{"formula": "TiNbMoRu", "sg": "#216", "xc": "SevenNet-0 (machine-learned potential)", "K0 [GPa]": 214}
{"formula": "PtAuCu₆", "sg": "#225", "xc": "DFT (PBEsol)", "K0 [GPa]": 185}
{"formula": "cristobalite-type GeO₂", "sg": "#92", "xc": "DFT (PBE)", "K0 [GPa]": 21, "experiment": "GeO2 (rutile, P42/mnm): bulk modulus 265 GPa"}
{"formula": "YPtAs", "sg": "#216", "xc": "PET-OMAD-S (machine-learned potential)", "K0 [GPa]": 113}
{"formula": "ScTiRu2", "sg": "P4/mmm", "xc": "DFT (PBEsol)", "K0 [GPa]": 195}
{"formula": "Zr₂CN", "sg": "#123", "xc": "PET-OMAD-S (machine-learned potential)", "K0 [GPa]": 231}
{"formula": "Sc₂SN", "sg": "#123", "xc": "DFT (PBEsol)", "K0 [GPa]": 146}
{"formula": "LiBeP", "sg": "#129", "xc": "PET-OMAD-S (machine-learned potential)", "K0 [GPa]": 59}
{"formula": "zinc-blende CdSe", "sg": "F-43m", "xc": "DFT (PBEsol)", "K0 [GPa]": 52, "experiment": "CdSe (wurtzite, P63mc): bulk modulus 53 GPa"}
{"formula": "Y3Cu2Au", "sg": "P-3m1", "xc": "PET-OMAD-S (machine-learned potential)", "K0 [GPa]": 79}
{"formula": "AlWCN", "sg": "#156", "xc": "PET-OMAD-S (machine-learned potential)", "K0 [GPa]": 217}
{"formula": "TaNbC2", "sg": "P4/mmm", "xc": "DFT (r2SCAN)", "K0 [GPa]": 324}